Q: What does MS2 give for Al₂NP (Pmn2₁) (under an applied pressure of 12 GPa)?
A: The average volume per atom is 13 Å^3/atom.

Q: What does PBEsol give for WRu (R3)?
A: The average volume per atom is 15 Å^3/atom.

Task: estimate the HSE06 result for CdAsP (I2₁2₁2₁).
Answer: average volume per atom 24 Å^3/atom

Q: What does HSE12 give for BaPt3 (R-3m) (-4.5% uniaxial strain along [11-20])?
A: The average volume per atom is 24 Å^3/atom.

Q: What does r2SCAN give for MgSiAs₂ (magnesium silicon arsenide) (Cm)?
A: The average volume per atom is 24 Å^3/atom.

Task: estimate the r2SCAN result for CaCoMnGe₂ (I4̄m2) (+1.5% isotropic strain within the (001) plane).
Answer: average volume per atom 18 Å^3/atom

Q: What does PET-MAD-S 1.6 (machine-learned potential) give for Ta2AlC MAX phase (P63/mmc)?
A: The average volume per atom is 14 Å^3/atom.

Q: What does r2SCAN give for PdF₄ (palladium(IV) fluoride) (I4₁md)?
A: The average volume per atom is 13 Å^3/atom.
In experiments on PdF4 (Fdd2), the volume is 12.57 Å³/atom (diffraction).

Q: What does r2SCAN give for LaYSe₄ (C2/m)?
A: The average volume per atom is 29 Å^3/atom.

Q: What does PET-MAD-S 1.6+D3(BJ) (machine-learned potential) give for ordered K₂Si₀.₅Ge₀.₅P₂ (I222) (+2% strain applied along the [001] axis)?
A: The average volume per atom is 27 Å^3/atom.

Task: estimate the PET-OMat-S+D3(BJ) (machine-learned potential) result for CdMgSSe (R3m) (+1.5% biaxial strain in the (0001) plane).
Answer: average volume per atom 26 Å^3/atom

Q: What does rVV10 give for Nb3VSe2 (P4mm)?
A: The average volume per atom is 19 Å^3/atom.